rMS-RPBEl run on tetragonal Ru₂LaAs₂ [I4/mmm, tetragonal] finished: theoretical band gap = 0.00 eV; vs measured: band gap 0 eV (a metal, no gap)
r2SCAN run on Sc3NiAl5 [P-62m] finished: basal-plane resistivity due to electron-phonon scattering at room temperature = 18.12 micro-ohm cm, phonon-limited resistivity along the c axis at room temperature = 22.62 micro-ohm cm, electron-phonon coupling constant λ = 0.176, electron mean free path at room temperature = 12.32 nm
PBE0 run on SnSi7 [P-4m2] finished: theoretical band gap = 1.59 eV
HISS run on tetragonal NbCsNa₂O₄ [I4̄2m, tetragonal], -2% isotropic strain within the (001) plane finished: theoretical smallest valence-to-conduction band gap at the same k-point = 6.272 eV, energy difference ΔE with respect to the unstrained lattice = 4.145 meV atom⁻¹, mean in-plane stress σ∥ (positive = tensile) = -1.862 GPa
LDA run on trigonal NbHfSe₂Te₂ [P3̄m1, trigonal] finished: mean atomic volume = 23.6 Å3/atom
r2SCAN run on monoclinic W₅TaTi₂ [C2/m, monoclinic] finished: theoretical band gap = 0.00 eV
r2SCAN run on tetragonal CdLi₂SiSe₄ [I4̄2m, tetragonal] finished: electron effective mass = 0.21 m_0
r2SCAN run on monoclinic gallium tantalate [C2/m, monoclinic] finished: low-frequency dielectric constant = 13.2